Computed values

ordered Cd0.5Zn0.5O in Pmc2_1, +1% uniaxial strain along [001] | PET-OMAD-S (machine-learned potential) | cell volume per atom: 13.8 Å^3/atom
B2 YZn in Pm-3m, -1% biaxial strain in the (111) plane | r2SCAN | cell volume per atom: 22.3 Å^3/atom [measured: unstrained YZn (Pm-3m): volume = 22.56 Å³/atom (diffraction)]
NiSO in R3m | PBE+D3(BJ) | cell volume per atom: 13.1 Å^3/atom
ordered K0.5NaLi0.5O in I4mm | MACE-MPA-0 (machine-learned potential) | cell volume per atom: 17.3 Å^3/atom